We ran DFT-r2SCAN on Ga6NP5 (Pmm2) and found that its density is 4.378 g/cm^3, its mean distance to the closest neighbouring atom is 2.224 angstrom, its a-axis length is 3.751 angstrom, its b-axis length is 11.30 angstrom, its unit-cell edge length c is 5.253 angstrom and its average first-shell bond length around the Ga site is 2.275 angstrom.
When CdMg2O3 (P-3m1) is calculated with DFT (LDA), the formation energy from the elements is -2.41 eV atom⁻¹.
We ran DFT-HSE06 on FrGaO2 (I-42d) (ε_biax = -2.4% in the (001) plane) and found that its calculated band gap is 4.60 eV.
When MoPd3Zn2 (P4/mmm) is calculated with DFT-PBEsol, the lowest zone-centre optic mode frequency (negative when imaginary) is 82.09 1/cm.
We ran PET-OMat-S (machine-learned potential) on In4Co4BiSb3 (P-43m) ([110] axis strained uniaxially by +2%) and found that its lowest zone-centre optic mode frequency (negative when imaginary) is 54.05 1/cm.
When B19 MoIr (Pmma) ([001] axis strained uniaxially by -1%) is calculated with DFT-r2SCAN, the a-axis length is 4.441 angstrom, the b-axis length is 2.763 angstrom, the unit-cell edge length c is 4.775 angstrom, the density is 16.34 g/cm^3, the mean distance to the closest neighbouring atom is 2.716 angstrom and the shortest Ir–X distance (X in the first shell) is 2.716 angstrom. Experimentally, MoIr (Pmma) has a = 4.429, b = 2.752, c = 4.804 Å (diffraction, on the paper's own axes).
We ran DFT-PBEsol on ordered Hf0.75Zr0.25 (Pmm2) and found that its Poisson's ratio from the Hill-averaged bulk and shear moduli is 0.298, its isotropic aggregate VP is 3.868 km/s, its shear sound speed (polycrystalline) is 2.076 km/s and its ΘD (elastic) is 247.0 K.
When LiCaAs (P63/mmc) is calculated with revTPSS, the mean atomic volume is 20.7 Å^3/atom.
We ran HSE06+D3(BJ) on As4SOSe4 (Cm) and found that its calculated band gap is 1.42 eV.
We ran DFT-PBEsol on NaAsS2 (C2/c) and found that its hole effective mass (harmonic mean over directions) is 1.212 m₀, its G_VRH is 15.35 GPa, its Young's modulus (Voigt–Reuss–Hill average) is 38.59 GPa, its Poisson's ratio from the Hill-averaged bulk and shear moduli is 0.257 and its isotropic aggregate VP is 3.894 km/s.
When SnGe2SiS8 (P-4) is calculated with PET-OMat-S (machine-learned potential), the G_VRH is 14.13 GPa, the Young's modulus (Voigt–Reuss–Hill average) is 33.37 GPa, the c11 is 33.59 GPa, the c12 is -0.86 GPa, the c13 is 15.74 GPa and the c33 is 38.47 GPa.
We ran PET-OMAD-S+D3(BJ) (machine-learned potential) on KAg2InCl6 (R-3) and found that its lowest zone-centre optic mode frequency (negative when imaginary) is 38.62 1/cm.
When Na2SrGeBr6 (R3) is calculated with MVS, the calculated smallest valence-to-conduction band gap at the same k-point is 4.201 eV.
We ran MACE-MPA-0 (machine-learned potential) on BaSnS3 (R-3c) and found that its lowest zone-centre optic mode frequency (negative when imaginary) is 26.38 1/cm.
When InB3AsSb3 (P3m1) is calculated with vdW-DF-C09, the calculated band gap is 0.00 eV.
We ran WC on PtAl (P3m1) and found that its density of states within about 0.2 eV of the Fermi energy is 0.384 states/eV per atom.